crystal, symmetry, functional, result, measured
intermetallic GdPd, "Cmcm, orthorhombic", DFT-LDA, lattice constant a 3.674 angstrom; length of lattice vector b 10.405 angstrom; c lattice constant 4.451 angstrom, "a = 3.736, b = 10.55, c = 4.548 Å (diffraction, on the paper's own axes)"
scandium fluoride (ScF3), "Pm-3m, cubic", vdW-DF3-opt2, lattice constant a 4.036 angstrom, "a = 4.016 Å (single crystal, 300 K, synchrotron X-ray diffraction)"
full-Heusler Ni2TiIn, -, MS2, lattice constant a 6.045 angstrom, a = 6.099 Å (Cu2MnAl type)
KY(TeO3)2, Pnma, vdW-DF2, lattice constant a 13.881 angstrom; length of lattice vector b 6.140 angstrom; c lattice constant 8.885 angstrom, "a = 13.563, b = 5.991, c = 8.56 Å (298 K, diffraction, on the paper's own axes)"
intermetallic RhPb, "P6/mmm, hexagonal", revPBE, lattice constant a 5.786 angstrom; c lattice constant 4.547 angstrom, "a = 5.678, c = 4.428 Å (CoSn type, X-ray diffraction)"
cesium copper zirconium sulfide (CsCuZrS3), "Cmcm, orthorhombic", RPBE, lattice constant a 3.856 angstrom; length of lattice vector b 16.065 angstrom; c lattice constant 9.980 angstrom, "a = 3.781 Å (single crystal, 293 K, single-crystal X-ray diffraction, on the paper's own axes)"
fcc Cu, -, OFR2, lattice constant a 3.557 angstrom, "a = 3.61 Å (fcc, 298 K)"
C15 ZrV2, Fd-3m, revPBE+D3, lattice constant a 7.191 angstrom, a = 7.45 Å
skutterudite CoSb3, -, vdW-DF2, lattice constant a 9.467 angstrom, "a = 9.037 Å (skutterudite (CoAs3 type), synchrotron powder XRD)"
NiSO4, Cmcm, r2SCAN meta-GGA, lattice constant a 5.163 angstrom; length of lattice vector b 7.850 angstrom; c lattice constant 6.293 angstrom, "a = 5.155, b = 7.842, c = 6.338 Å (diffraction, on the paper's own axes)"
CsCl-type YCu, -, LAK, lattice constant a 3.529 angstrom, "a = 3.476 Å (CsCl type, 298 K)"
FeB-type MnB, -, r2SCAN meta-GGA, lattice constant a 5.482 angstrom; length of lattice vector b 2.957 angstrom; c lattice constant 4.107 angstrom, "a = 5.563, b = 2.977, c = 4.147 Å (300 K, diffraction, on the paper's own axes)"
sodium titanium oxide (Na2Ti6O13), "C2/m, monoclinic", MS2, lattice constant a 15.100 angstrom; length of lattice vector b 3.733 angstrom; c lattice constant 9.187 angstrom; interaxial angle β 98.85 degrees, -
rock-salt HfC, "Fm-3m, cubic", HSE06 hybrid DFT, lattice constant a 4.630 angstrom, a = 4.638 Å
tetradymite-type Sb2Te2Se, -, r2SCAN meta-GGA, lattice constant a 4.223 angstrom; c lattice constant 31.346 angstrom, "a = 4.188, c = 29.937 Å (302 K, diffraction)"
CsSbS2, "P2_1/c, monoclinic", r2SCAN0, lattice constant a 7.946 angstrom; length of lattice vector b 9.910 angstrom; c lattice constant 7.012 angstrom; interaxial angle β 99.70 degrees, "a = 7.715, c = 7.059 Å (structure determination, on the paper's own axes)"
Be4Si2O7(OH)2, Cmc21, B3LYP, lattice constant a 8.767 angstrom; length of lattice vector b 15.456 angstrom; c lattice constant 4.605 angstrom, "a = 8.713, b = 15.268, c = 4.568 Å (diffraction, on the paper's own axes)"
alpha-MnMoO4, C2/m, GGA-PBE, lattice constant a 10.562 angstrom; length of lattice vector b 9.590 angstrom; c lattice constant 7.173 angstrom; interaxial angle β 106.29 degrees, "a = 10.469, b = 9.516, c = 7.143 Å (single crystal, single-crystal X-ray diffraction, on the paper's own axes)"
α-Mg3Bi2, P-3m1, r2SCAN meta-GGA, lattice constant a 4.657 angstrom; c lattice constant 7.397 angstrom, "a = 4.653, c = 7.39 Å (trigonal A-type rare earth oxide structure, powder XRD)"
Cs2HgSn3S8, P212121, GGA-PBEsol, lattice constant a 7.678 angstrom; length of lattice vector b 12.338 angstrom; c lattice constant 17.948 angstrom, "a = 7.667, b = 12.341, c = 17.901 Å (293 K, diffraction, on the paper's own axes)"
ZnB12O14(OH)10, "P2_1/c, monoclinic", LAK, lattice constant a 11.569 angstrom; length of lattice vector b 8.554 angstrom; c lattice constant 8.695 angstrom; interaxial angle β 102.58 degrees, -
YNi2B2C, "I4/mmm, tetragonal", B3LYP, lattice constant a 3.583 angstrom; c lattice constant 10.259 angstrom, a = 3.533 Å (diffraction)
pyrite-type RuO2, -, BEEF-vdW, lattice constant a 4.901 angstrom, a = 4.859 Å (time-of-flight neutron powder diffraction)
lithium zinc phosphide (LiZnP), "F-43m, cubic", GGA-PBEsol, lattice constant a 5.671 angstrom, a = 5.76 Å